formula & symmetry & case & theory & remark & result & measured \\
\hline
fluorite zirconium oxide & - & at 4 GPa & DFT-HSE06 & - & calculated smallest direct gap 5.580 eV & ZrO2 (monoclinic, P21/c) at ambient pressure: smallest direct gap = 5.3 eV (electron energy loss spectroscopy) \\
disodium oxide & Pn-3m, no. 224 & at 2 GPa & HSE06@PBE & - & calculated electronic band gap 2.05 eV & - \\
CsRbH$_{2}$ & P4/mmm, no. 123 & - & PET-OMAD-S (machine-learned potential) & without LO-TO splitting & highest optical phonon frequency at Γ 641 cm-1 & - \\
Cd$_{2}$SeTe & P3m1, no. 156 & (0001) biaxial strain, ε$_{∥}$ = +3%, ε$_{⊥}$ = 0 & DFT-HSE06 & - & calculated electronic band gap 0.81 eV & - \\